Computed values

[r2SCAN] YSc4N5 [Immm], -0.8% biaxial strain in the (001) plane: calculated energy gap = 0.34 eV
[HSE06@PBE] monoclinic GeSi₂N₄ [Pm, #6], -3% uniaxial strain along [001]: calculated energy gap = 5.00 eV
[PBE+D3(BJ)] orthorhombic ZrMoPI [Pmm2, #25]: calculated energy gap = 0.00 eV
[HSE06+D3(BJ)] trigonal ordered ZnS₀.₅Te₀.₅ [P3m1, #156]: calculated energy gap = 1.34 eV; vs measured: ZnS0.5Te0.5 (alloy): band gap 2.36 eV
[LDA] orthorhombic ordered PbS₀.₂₅Se₀.₇₅ [Pmm2, #25]: calculated energy gap = 0.23 eV
[PBE+D3(BJ)] orthorhombic ordered Ta₀.₇₅Nb₀.₂₅S₂ [Pmm2, #25]: calculated energy gap = 0.00 eV
[rev-vdW-DF2] CuO [P4/nmm], on the lattice of SnO: calculated energy gap = 0.00 eV
[PBEsol] tetragonal ordered HfSn₀.₅Si₀.₅O₄ [I4̄m2, #119], -3% biaxial strain in the (110) plane: calculated energy gap = 3.74 eV
[HSE06] hexagonal indium nitride: calculated energy gap = 0.54 eV; vs measured: band gap 0.7 eV (photoluminescence)
[r2SCAN] monoclinic ordered In₀.₂₅Al₀.₇₅P [Pm, #6]: calculated energy gap = 1.87 eV
[PBEsol] monoclinic ordered Sc₀.₅Al₀.₅N [C2/m, #12]: calculated energy gap = 1.45 eV
[PBEsol] orthorhombic HfGeW₂O₁₀ [Pmm2, #25] (remark: doubtful: the gap is so narrow that the bands may be crossed or inverted): calculated energy gap = 0.06 eV
[rSCAN] 2H-Si₀.₅Ge₀.₅, at 2 GPa: calculated energy gap = 0.62 eV; vs measured: Si0.5Ge0.5 (alloy, amorphous): optical gap 1.43 eV (film, hydrogenated a-Si,Ge:H, about 50 at.% Ge, magnetron sputtered, Tauc plot)
[HSE06@PBE] monoclinic ordered Ge₀.₅Si₀.₅O₂ [Cc, #9]: calculated energy gap = 6.62 eV
[PBEsol] cubic KSc₃VP₄ [P4̄3m, #215]: calculated energy gap = 0.00 eV
[PBE0] tetragonal ordered InP₀.₅As₀.₅ [P4̄m2, #115], +0.75% biaxial strain in the (001) plane: calculated energy gap = 1.51 eV
[HSE06+D3(BJ)] cubic magnesium plumbide [Fm3̄m, #225]: calculated energy gap = 0.23 eV
[HSE06] trigonal PbHgSSe [P3m1, #156], at 2 GPa: calculated energy gap = 0.98 eV
[BLYP+U] trigonal Ce₂TiO₆ [P3̄m1, #164]: calculated energy gap = 1.35 eV
[r2SCAN] MgZn3O4 [P3m1], -1% biaxial strain in the (0001) plane: calculated energy gap = 1.66 eV; vs measured: MgZn3O4 (alloy, P63mc): band gap 3.83 eV (film, optical absorption)
[PBEsol] tetragonal lithium lanthanum tungstate [I4̄, #82]: calculated energy gap = 4.03 eV
[SCAN] monoclinic hafnia [C2/m, #12]: calculated energy gap = 5.43 eV; vs measured: HfO2 (phase not stated): band gap 5.5 eV (bulk)
[PBE] trigonal SnTaGe₂ [P3m1, #156]: calculated energy gap = 0.00 eV
[WC] cubic TiMoRe₂ [Fm3̄m, #225], on the lattice of TiMoMn2: calculated energy gap = 0.00 eV
[HSE06] cubic SrVO3 [Pm-3m], spins ferromagnetic: calculated energy gap = 0.00 eV
[PBE+D3(BJ)] W2Sn2S3Se5 [Pm]: calculated energy gap = 0.00 eV
[HSE06@PBE] hexagonal Hf₃Ge₃N₈ [P6̄, #174]: calculated energy gap = 2.87 eV
[GW (G0W0 from PBE)] wurtzite gallium phosphide: calculated energy gap = 1.91 eV; vs measured: GaP (P63mc): band gap 2.19 eV (nanostructure, film, 10 K, photoluminescence excitation)
[LDA] monoclinic In₂GeSiO₇ [Cm, #8], +4.5% shear strain between [100] and [010]: calculated energy gap = 2.32 eV
[LDA] P2O3 [Fd-3m]: calculated energy gap = 3.93 eV
[PBE] Cs2TlBiF6 [Fm-3m]: calculated energy gap = 2.50 eV
[HSE06] tetragonal copper gallium telluride [I4₁/amd, #141]: calculated energy gap = 0.00 eV; vs measured: CuGaTe2 (I-42d): band gap 1.24 eV (at about 300 K)